Computed values

1. M'-LuTaO4 in P2/c, Pd substituting for Lu, 1 in 4: BEEF-vdW net spin moment of the cell 1 μB, largest spin moment on one atom 0.575 μB
2. cubic YIn<sub>3</sub>N<sub>4</sub> in Pm-3m, No. 221: DFT (PBEsol) lattice constant a 4.713 Å
3. orthorhombic MoCoNi<sub>2</sub>Si<sub>5</sub> in Imm2, No. 44, (010) surface, film thickness 7.6 Å: hybrid DFT (HSE06) work function 4.5 eV
4. monoclinic ScHf<sub>5</sub>C<sub>6</sub> in C2/m, No. 12, (010) surface, film thickness 9.8 Å: HSE12s (remark: doubtful: it includes the strain energy of another functional's geometry) surface energy 3.8 J/m²
5. monoclinic HfZrS<sub>2</sub>Se<sub>2</sub> in C2/m, No. 12: r2SCAN+D3(BJ) hole mass (harmonic mean over directions) 0.687 m_e
6. monoclinic Ga<sub>2</sub>Al<sub>2</sub>AsSb<sub>3</sub> in Cm, No. 8, (010) surface, film thickness 10.7 Å: DFT (PBEsol) electron affinity 4.3 eV
7. tetragonal Ag<sub>5</sub>Se<sub>4</sub> in I4/m, No. 87, (001) surface, film thickness 8.6 Å: DFT (PBEsol) work function 5.3 eV
8. tetragonal Mo<sub>4</sub>Cr<sub>3</sub> in I4/mmm, No. 139, (100) surface, film thickness 7.5 Å: DFT (r2SCAN) surface energy 3.4 J/m²
9. tetragonal Y<sub>2</sub>Pt<sub>9</sub>Sb in P4/mmm, No. 123, Bi atom occupying a Sb lattice site (BiSb), 1 in every 4 substituted: optPBE-vdW density of states within about 0.4 eV of the Fermi level 0.510 states/eV per atom
10. calcite-type TiBO<sub>3</sub> in R-3c, No. 167, Mn atom occupying a Ti lattice site (MnTi), 1 in every 8 substituted: DFT (LDA) density of states within about 0.4 eV of the Fermi level 0.506 states/eV per atom, spin polarisation near the Fermi level 81.29 %, net spin moment of the cell 11.04 μB, largest spin moment on one atom 4.362 μB
11. monoclinic Mo<sub>10</sub>Si<sub>5</sub>P in C2, No. 5: OFR2 density of states within about 0.4 eV of the Fermi level 0.718 states/eV per atom
12. triclinic Co<sub>2</sub>NiPd<sub>2</sub>Pt<sub>5</sub>Cu<sub>6</sub> in P1, No. 1: hybrid DFT (HSE06) (remark: doubtful: it includes the strain energy of another functional's geometry) energy of mixing from Co2Ni3Pt5Cu6 and Co2Pd3Pt5Cu6 in the P1 structure -0.674 meV/atom
13. monoclinic NbFe<sub>2</sub>Te<sub>3</sub> in P2<sub>1</sub>/m, No. 11, nanosheet, 2-layer: HSEsol theoretical band gap 0.0 eV
14. tetragonal Sc<sub>2</sub>NiAl<sub>4</sub>Ge<sub>2</sub> in I4/mmm, No. 139: PET-OMat-S (machine-learned potential) lowest optical phonon at the zone centre (negative if imaginary) 82.57 cm⁻¹
15. ErMn2Ge2 in I4/mmm, (100) surface, 3.9 Å film: DFT (PBEsol) net magnetic moment 1.7 μB per atom
16. SiSe2 in P-4m2, sheet, 3 layers: LDA (VWN) mean electron effective mass 0.21 electron masses
17. orthorhombic FeBiO<sub>4</sub> in Cmmm, No. 65: DFT (r2SCAN) lattice constant a 6.630 Å, lattice constant b 6.788 Å, lattice constant c 3.227 Å
18. Ca2Ti3O8 in C2/m, (110) surface, 5.2 Å film: hybrid DFT (HSE06) theoretical band gap 4.6 eV
19. monoclinic Pb<sub>2</sub>HgO<sub>2</sub>Cl<sub>2</sub> in C2/m, No. 12, (110) surface, film thickness 7.3 Å: HSE03 electron affinity 3.5 eV
20. cubic Zr<sub>6</sub>RhSn in Pm-3, No. 200, neutral Rh vacancy defect (VRh), 32-atom cell, chemical potentials of the pure elements: rVV10 (remark: doubtful: it includes the strain energy of another functional's geometry) formation energy 3.9 eV
21. tetragonal LaNiSiN in P4/nmm, No. 129, (100) surface, film thickness 7.6 Å: hybrid DFT (HSE06) theoretical band gap 0.0 eV
22. monoclinic Ag<sub>2</sub>Ga<sub>2</sub>STe<sub>3</sub> in C2, No. 5, neutral Ag vacancy defect (VAg), 32-atom cell, chemical potentials of the pure elements: OFR2 (remark: doubtful: it includes the strain energy of another functional's geometry) formation energy 0.8 eV
23. monoclinic Zn<sub>3</sub>STe<sub>2</sub> in Cc, No. 9: vdW-DF-cx mean electron effective mass 0.11 electron masses
24. tetragonal ZrPdAg in P4/nmm, No. 129, Nb atom occupying a Zr lattice site (NbZr), 1 in every 8 substituted: DFT (PBEsol) density of states within about 0.4 eV of the Fermi level 0.557 states/eV per atom
25. monoclinic RaCuB<sub>2</sub>O<sub>5</sub> in C2, No. 5, Fe atom occupying a Cu lattice site (FeCu), 1 in every 6 substituted: DFT (r2SCAN) lattice constant a 6.528 Å, lattice constant b 9.246 Å, lattice constant c 4.190 Å, mean distance from the doped site to its 4 nearest neighbours 1.957 Å, change in volume per atom 0.276 %
26. CdS in R3m, (11-20) surface, 4.1 Å film: hybrid DFT (HSE06) ionization potential 6.7 eV [lab value: CdS (P63mc): ionisation energy 7.26 eV (photoemission)]
27. monoclinic VMoSn<sub>3</sub>Te<sub>10</sub> in Cm, No. 8: DFT (PBEsol) density of states within about 0.4 eV of the Fermi level 0.619 states/eV per atom, spin polarisation near the Fermi level 9.95 %, largest spin moment on one atom 1.057 μB
28. monoclinic InGaS<sub>2</sub> in C2/c, No. 15: PET-OMAD-S (machine-learned potential) volume 23 Å³ per atom
29. monoclinic Ga<sub>3</sub>Al<sub>2</sub>P<sub>2</sub>As<sub>3</sub> in C2, No. 5: hybrid DFT (HSE06) theoretical widest gap near the Fermi level 2.141 eV, theoretical gap between filled and empty levels 2.141 eV
30. hexagonal Hf<sub>4</sub>InN<sub>3</sub> in P6<sub>3</sub>/mmc, No. 194, neutral In-on-Hf antisite (InHf) (6-fold site), 48-atom cell, chemical potentials of the pure elements: PET-MAD-S 1.6 (machine-learned potential) formation energy 4.9 eV
31. trigonal FeCoAs in P31m, No. 157, Mn atom occupying a Co lattice site (MnCo), 1 in every 9 substituted: DFT (r2SCAN) density of states within about 0.4 eV of the Fermi level 0.671 states/eV per atom, spin polarisation near the Fermi level -31.47 %, net spin moment of the cell 28.76 μB, largest spin moment on one atom 3.057 μB
32. orthorhombic Fr<sub>2</sub>PtTe<sub>2</sub> in Immm, No. 71, neutral Pt vacancy defect (VPt), calculated in a cell of 35 atoms: DFT (LDA) (remark: doubtful: the moment doesn't fit the electron count, so bands are partly filled on this k-mesh) net spin moment of the cell 0.804 μB, largest spin moment on one atom 0.081 μB